Q: What does GGA-PBE give for Cs2LiVO4 (space group #36)?
A: The cell volume per atom is 19.9 Å³/atom.
In the lab, it shows a volume of 19.02 Å³/atom (diffraction).